First-principles data

At the PBEsol level, Co incorporated on the Pd sublattice (CoPd) in PdPtSi in #119 (1 of 8 replaced) shows a lattice parameter a of 3.987 angstrom, a lattice constant c of 5.637 angstrom, a mean distance between the dopant and its 4 nearest neighbours of 2.357 angstrom and a change in cell volume per atom of -1.464 %. At the PBE level, ordered Mg$_{0.75}$Zn$_{0.25}$O in #156 shows a lattice parameter a of 3.277 angstrom, a lattice constant c of 10.53 angstrom, a theoretical density of 3.429 g cm⁻³, a mean nearest-neighbour distance of 1.992 angstrom and a smallest interatomic separation of 1.983 angstrom. According to PBE, SnC in Fm-3m has a lattice parameter a of 4.790 angstrom. At the PBE level, MnSc$_{2}$Se$_{4}$ in #141 shows a lattice parameter a of 7.886 angstrom and a lattice constant c of 11.13 angstrom. At the PBEsol level, ZrTiO4 in Pnc2 shows a lattice parameter a of 5.005 angstrom, a lattice constant b of 4.811 angstrom and a lattice constant c of 5.594 angstrom. At the r2SCAN level, a sheet of Hf3S5Se shows a lattice parameter a of 6.337 angstrom and a thickness t measured between outermost atomic centres of 3.026 angstrom. According to PBEsol, N incorporated on the O sublattice (NO) in zinc oxide (ZnO) (dopant: N, 6.25%) has a lattice parameter a of 3.224 angstrom, a lattice constant c of 5.230 angstrom, a mean distance between the dopant and its 4 nearest neighbours of 1.926 angstrom and a change in cell volume per atom of -0.122 %. According to r2SCAN, vacancy-ordered double perovskite rubidium hexabromostannate has a lattice parameter a of 10.75 angstrom, a theoretical density of 4.114 g cm⁻³, a mean nearest-neighbour distance of 2.884 angstrom and a smallest interatomic separation of 2.622 angstrom. Experimentally, Rb2SnBr6 (Fm-3m) has a = 10.64 Å. At the r2SCAN level, B1 cadmium oxide shows a lattice parameter a of 4.706 angstrom, a theoretical density of 8.184 g cm⁻³, a mean nearest-neighbour distance of 2.353 angstrom and a smallest interatomic separation of 2.353 angstrom. In the lab, it shows a = 4.689 Å (298 K) and a density of 8.15 g/cm³ (293 K, crystalline). According to rev-vdW-DF2, GeSb2Te4 in R3m has a lattice parameter a of 4.285 angstrom, a lattice constant c of 41.22 angstrom, a theoretical density of 6.283 g cm⁻³, a mean nearest-neighbour distance of 2.992 angstrom and a mean interlayer spacing ⟨d⟩ of 13.74 angstrom. As measured, GeSb2Te4 (stable, layered, R-3m) has a density of 6.467 g/cm³ (calculated from lattice parameters). At the r2SCAN level, Mg incorporated on the In sublattice (MgIn) (site 2 of 2) in GaIn$_{2}$N$_{3}$ in #156 (dopant: Mg, 25%) shows a lattice parameter a of 3.370 angstrom, a lattice constant c of 8.419 angstrom, a mean distance between the dopant and its 4 nearest neighbours of 2.099 angstrom and a change in cell volume per atom of -2.672 %. According to PBE+D3(BJ), Sn4Se3S5 in Cm has a lattice parameter a of 12.90 angstrom, a lattice constant b of 7.456 angstrom, a lattice constant c of 5.889 angstrom, a theoretical density of 5.114 g cm⁻³, a mean nearest-neighbour distance of 2.620 angstrom and a β (conventional cell) of 90.33 degrees. According to r²SCAN+D3(BJ), Cd incorporated on the In sublattice (CdIn) (site 2 of 3) in ordered In$_{0.75}$Ga$_{0.25}$Te in #156 (dopant: Cd, 16.7%) has a lattice parameter a of 4.254 angstrom, a lattice constant c of 17.34 angstrom, a mean distance between the dopant and its 4 nearest neighbours of 2.787 angstrom and a change in cell volume per atom of -1.345 %. According to PBE+D3(BJ), WNbS$_{3}$Te in #156 has a lattice parameter a of 3.228 angstrom and a lattice constant c of 12.76 angstrom. At the PBE level, Al incorporated on the Zn sublattice (AlZn) (site 3 of 4) in ordered Mg$_{0.375}$Cd$_{0.125}$Zn$_{0.5}$S in #6 (dopant: Al, 12.5%) shows a lattice parameter a of 6.856 angstrom, a lattice constant b of 3.990 angstrom, a lattice constant c of 12.97 angstrom, a mean distance between the dopant and its 4 nearest neighbours of 2.318 angstrom and a change in cell volume per atom of 0.955 %. According to r²SCAN+D3(BJ), ordered GaSe$_{0.75}$S$_{0.25}$ in #8 has a lattice parameter a of 16.09 angstrom, a lattice constant b of 3.714 angstrom, a lattice constant c of 6.424 angstrom, a theoretical density of 4.781 g cm⁻³, a mean nearest-neighbour distance of 2.406 angstrom and a β (conventional cell) of 97.56 degrees.